First-principles data

elpasolite Cs2AgBiCl6
functional: r2SCAN+D3
G_iso: 11.3 GPa
isotropic Young's modulus: 30.2 GPa
isotropic Poisson's ratio: 0.333
elastic constant C11: 50.9 GPa
elastic constant C12: 19.7 GPa
elastic constant C13: 19.7 GPa
measured: C11 = 42.8 GPa (single crystal, 293 K, Brillouin light scattering), C12 = 21.2 GPa (single crystal, 293 K, Brillouin light scattering)

chalcopyrite CuAlS2
functional: rev-vdW-DF2
G_iso: 34.6 GPa
isotropic Young's modulus: 91.3 GPa
isotropic Poisson's ratio: 0.318
elastic constant C11: 111 GPa
elastic constant C12: 67.3 GPa
elastic constant C13: 70.6 GPa

CsCl-type YMg
functional: DFT (PBE)
G_iso: 21.1 GPa
isotropic Young's modulus: 54.1 GPa
isotropic Poisson's ratio: 0.282
elastic constant C11: 52.7 GPa
elastic constant C12: 35.6 GPa
elastic constant C13: 35.6 GPa
measured: shear modulus = 26.8 GPa (Voigt average from measured stiffnesses), C11 = 53.3 GPa, C12 = 36.4 GPa

IrAs3 (Im-3)
functional: revPBE
G_iso: 82.8 GPa
isotropic Young's modulus: 203 GPa
isotropic Poisson's ratio: 0.227
elastic constant C11: 244 GPa
elastic constant C12: 64.5 GPa
elastic constant C13: 64.5 GPa

portlandite (Ca(OH)2)
functional: BEEF-vdW
G_iso: 16.9 GPa
isotropic Young's modulus: 40.9 GPa
isotropic Poisson's ratio: 0.213
elastic constant C11: 91.1 GPa
elastic constant C12: 25.9 GPa
elastic constant C13: 4.8 GPa
measured: shear modulus = 21.2 GPa (single crystal, Brillouin scattering), Young's modulus = 38 GPa, Poisson's ratio = 0.23 (single crystal, Brillouin scattering), C11 = 102 GPa (single crystal, Brillouin scattering), C12 = 32.1 GPa (single crystal, Brillouin scattering), C13 = 8.9 GPa (single crystal, Brillouin scattering)

MnP-type CoP
functional: HSEsol
G_iso: 134 GPa
isotropic Young's modulus: 335 GPa
isotropic Poisson's ratio: 0.252
elastic constant C11: 438 GPa
elastic constant C12: 136 GPa
elastic constant C13: 107 GPa

Al2W3O12 (#60)
functional: PBE+U
G_iso: 39.7 GPa
isotropic Young's modulus: 98.1 GPa
isotropic Poisson's ratio: 0.236
elastic constant C11: 91.4 GPa
elastic constant C12: 25.1 GPa
elastic constant C13: 27.2 GPa

LaPdBi (F-43m)
functional: HSE06 hybrid DFT
G_iso: 37.0 GPa
isotropic Young's modulus: 95.5 GPa
isotropic Poisson's ratio: 0.290
elastic constant C11: 134 GPa
elastic constant C12: 46.7 GPa
elastic constant C13: 46.7 GPa
measured: Young's modulus = 83 GPa (half-Heusler, polycrystal, PEM)